Computed values

Calculations on chalcopyrite copper gallium disulfide with HSE06+D3 yield a calculated VBM–CBM gap of 2.34 eV. When it is measured, the band gap is 2.43 eV.

With DFT-r2SCAN, we obtain for SrZn2Si2O7 [#63] a calculated VBM–CBM gap of 4.07 eV.

With DFT-HSE06, we obtain for Bi2CdO4 [#12] a calculated VBM–CBM gap of 3.51 eV.

Calculations on LaCu5 [#63] with DFT-r2SCAN yield a calculated VBM–CBM gap of 0.00 eV. In experiments on LaCu5 (Haucke compound, P6/mmm), the band gap is 0 eV (a metal, no gap).

With GW (G0W0 from r2SCAN), we obtain for MgZnF4 [#65] a calculated VBM–CBM gap of 9.89 eV.

Calculations on Mg8Os3SiH18 [Pm-3m] with DFT-HSE06 yield a calculated VBM–CBM gap of 3.15 eV.

With r2SCAN+rVV10, we obtain for BaZnBr4 [#60] a calculated VBM–CBM gap of 4.38 eV.

With DFT-r2SCAN, we obtain for Ti5N4 [#139] a calculated VBM–CBM gap of 0.00 eV.

Calculations on CsPd2BiSb [#107] with DFT-PBE yield a calculated VBM–CBM gap of 0.00 eV.

With DFT-HSE06, we obtain for BiCuTeSe [P63mc] a calculated VBM–CBM gap of 0.64 eV.

Calculations on Hg2SeS3O14 [Pc] with HSE06+D3 yield a calculated VBM–CBM gap of 4.02 eV.

Calculations on chalcopyrite silver aluminum diselenide [#122] with DFT-HSE06 yield a calculated VBM–CBM gap of 2.34 eV. Experimentally, it has a band gap of 2.55 eV.

With DFT-HSE06, we obtain for Ca(NH2)2 (calcium amide) [#141] a calculated VBM–CBM gap of 4.20 eV.

Calculations on PbCrO4 (lead chromate) [#88] with r2SCAN+rVV10 yield a calculated VBM–CBM gap of 1.78 eV. Experimentally, PbCrO4 (monazite, monoclinic P21/n, P21/c) has a band gap of 2.3 eV (optical absorption).

Calculations on Hf2N2ICl [P21/m] with DD-r2SCANH with spin-orbit coupling yield a calculated VBM–CBM gap of 2.73 eV.

With DFT-r2SCAN, we obtain for La2ZrSe5 [#62] a calculated VBM–CBM gap of 1.10 eV.

Calculations on TaNbO5 [#8] with DFT-HSE06 yield a calculated VBM–CBM gap of 3.64 eV.

With DFT-HSE06, we obtain for SrGa2O4 [P6322] a calculated VBM–CBM gap of 4.38 eV. Experiment gives SrGa2O4 (phase not stated) an optical gap of 4.7 eV (optical absorption).

With DFT-HSE06, we obtain for Ga2Al2SeS5 [#10] a calculated VBM–CBM gap of 2.49 eV.

With DFT-HSE06, we obtain for Rb2LiYF6 [#225] a calculated VBM–CBM gap of 9.35 eV.

Calculations on SrHI [P4/nmm] with DFT-HSE06 yield a calculated VBM–CBM gap of 4.05 eV.

Calculations on CuTcO4 [P-43m] with r2SCAN+rVV10 yield a calculated VBM–CBM gap of 1.58 eV.

Calculations on Tl3GaS3 [#2] (spin polarization neglected) with optB86b-vdW yield a calculated VBM–CBM gap of 1.19 eV.

With DFT-HSE06, we obtain for KLaSe2 [#166] a calculated VBM–CBM gap of 3.03 eV.

Calculations on K3BiO4 [#13] with r2SCAN+rVV10 yield a calculated VBM–CBM gap of 1.54 eV.

Calculations on Al2SiO5 [Pnnm] with DFT-r2SCAN yield a calculated VBM–CBM gap of 5.67 eV. When it is measured, the band gap is 9.2 eV (andalusite, 300 K, normal-incidence specular reflectance).

With DFT-HSE06, we obtain for Mg2FeH6 (magnesium iron hexahydride) [#225] a calculated VBM–CBM gap of 4.25 eV.

Calculations on Cu3PaSe4 [P-43m] with DFT-HSE06 yield a calculated VBM–CBM gap of 1.30 eV.

With DFT-HSE06, we obtain for TlYSe2 [R-3m] a calculated VBM–CBM gap of 1.75 eV.

With DFT-HSE06, we obtain for AuAlS2 [#122] a calculated VBM–CBM gap of 1.91 eV.

With DFT-HSE06, we obtain for rock-salt thallous iodide a calculated VBM–CBM gap of 2.75 eV. In experiments on TlI (Cmcm), the band gap is 2.87 eV (single crystal, 2 K, polarised reflectance).

Calculations on La4N2Te3 [#12] with DFT-HSE06 yield a calculated VBM–CBM gap of 1.43 eV.